We ran r2SCAN+rVV10 on Cd2MnI5Cl (space group Cm) (+3% uniaxial strain along [100]) (remark: without LO-TO splitting) and found that its highest optical phonon frequency at Γ is 190 cm^-1.
We ran PBEsol on GeSn₂ (space group #156) (remark: without LO-TO splitting) and found that its highest optical phonon frequency at Γ is 219 cm^-1.
We ran HSE06 on Ga₂In₄P₃As₃ (space group #156) (remark: without LO-TO splitting) and found that its highest optical phonon frequency at Γ is 369 cm^-1.
When ZnCuAuHf (space group #216) is calculated with r²SCAN (remark: without LO-TO splitting), the highest optical phonon frequency at Γ is 153 cm^-1.
We ran PET-OMat-S (machine-learned potential) on Be₂Li₂PSb (space group #99) (remark: without LO-TO splitting) and found that its highest optical phonon frequency at Γ is 521 cm^-1.
When Cr₅Ti (space group #12) (-2.4% equibiaxial strain in (010), other strain components zero) is calculated with r²SCAN (remark: without LO-TO splitting), the highest optical phonon frequency at Γ is 394 cm^-1.
We ran GAM on BaRbP (space group #194) (remark: without LO-TO splitting) and found that its highest optical phonon frequency at Γ is 158 cm^-1.
We ran PBEsol on InTi₂ZrB (space group #123) (remark: without LO-TO splitting) and found that its highest optical phonon frequency at Γ is 667 cm^-1.
We ran PBEsol on NaRb₄H₅ (space group #166) (remark: without LO-TO splitting) and found that its highest optical phonon frequency at Γ is 773 cm^-1.
When RuHfTi₄ (space group #123) is calculated with PBEsol (remark: without LO-TO splitting), the highest optical phonon frequency at Γ is 308 cm^-1.
When Sr2BaPbS4 (space group P2/m) is calculated with PBEsol (remark: without LO-TO splitting), the highest optical phonon frequency at Γ is 248 cm^-1.
When Ni₂SiO₄ spinel (+0.8% isotropic strain within the (110) plane) is calculated with PBEsol (remark: without LO-TO splitting), the highest optical phonon frequency at Γ is 789 cm^-1. Experiment gives unstrained Ni2SiO4 (spinel, Fd-3m) a highest zone-centre phonon of 849 cm⁻¹ (Raman).
When tetragonal KHF₂ is calculated with r²SCAN (remark: without LO-TO splitting), the highest optical phonon frequency at Γ is 1368 cm^-1. Experiment gives it a highest zone-centre phonon of 1450 cm⁻¹ (infrared absorption between 90 and 293 K).
We ran HSE12s on Heusler InCu₂Gd (remark: without LO-TO splitting) and found that its highest optical phonon frequency at Γ is 156 cm^-1.
We ran MACE-MPA-0 (machine-learned potential) on Pt₄Ir (space group #87) (remark: without LO-TO splitting) and found that its highest optical phonon frequency at Γ is 161 cm^-1.
We ran r²SCAN on RbAsH₂ (space group #44) (remark: without LO-TO splitting) and found that its highest optical phonon frequency at Γ is 2137 cm^-1.
We ran HSE06 on ZnPt₂Rh (space group #65) (-3% isotropic strain within the (001) plane) (remark: without LO-TO splitting) and found that its highest optical phonon frequency at Γ is 251 cm^-1.
When AlZr₂ (space group #140) (keeping the Zr₂Si lattice) is calculated with PET-OMat-S (machine-learned potential) (remark: without LO-TO splitting), the highest optical phonon frequency at Γ is 388 cm^-1.
When NiRhNb₆ (space group #200) is calculated with HSE06 (remark: without LO-TO splitting), the highest optical phonon frequency at Γ is 317 cm^-1.
When AgCuZn2 (space group I-4m2) is calculated with PBEsol (remark: without LO-TO splitting), the highest optical phonon frequency at Γ is 197 cm^-1.
We ran BEEF-vdW on Nb₂ZnB₆ (space group #191) (remark: without LO-TO splitting) and found that its highest optical phonon frequency at Γ is 856 cm^-1.
We ran MACE-MPA-0 (machine-learned potential) on AlFeMnMo (space group #99) (+3.6% equibiaxial strain in (100), other strain components zero) (remark: without LO-TO splitting) and found that its highest optical phonon frequency at Γ is 246 cm^-1.
When AgNi₄ (space group #166) is calculated with PET-OMat-S (machine-learned potential) (remark: without LO-TO splitting), the highest optical phonon frequency at Γ is 282 cm^-1.
When Al2BiSbTe4 (space group P2/m) is calculated with r²SCAN (remark: without LO-TO splitting), the highest optical phonon frequency at Γ is 226 cm^-1.
When InZrMg₂ (space group #123) is calculated with r²SCAN (remark: without LO-TO splitting), the highest optical phonon frequency at Γ is 236 cm^-1.
When CuNiIr (space group #107) (10 GPa) is calculated with PET-OMat-S (machine-learned potential) (remark: without LO-TO splitting), the highest optical phonon frequency at Γ is 280 cm^-1.
When Cu₂AlIr (space group #99) is calculated with HSE06 (remark: without LO-TO splitting), the highest optical phonon frequency at Γ is 341 cm^-1.
When Ag₃Ni (space group #47) is calculated with EAM (force field) (remark: doubtful: it relaxed to a cell whose proportions differ from the given one's by over 8%; without LO-TO splitting), the highest optical phonon frequency at Γ is 197 cm^-1.
We ran r²SCAN on FeCrTa₂ (space group #225) (+1% isotropic strain within the (001) plane) (remark: without LO-TO splitting) and found that its highest optical phonon frequency at Γ is 303 cm^-1.
When tetragonal CHN (6 GPa) is calculated with LDA (remark: without LO-TO splitting), the highest optical phonon frequency at Γ is 2795 cm^-1.
When InScS₂ (space group #166) is calculated with r²SCAN (remark: without LO-TO splitting), the highest optical phonon frequency at Γ is 314 cm^-1.
When B20 RuGe (space group P213) (-3% uniaxial strain along [001], other dimensions held) is calculated with PET-OMat-S (machine-learned potential) (remark: without LO-TO splitting), the highest optical phonon frequency at Γ is 300 cm^-1.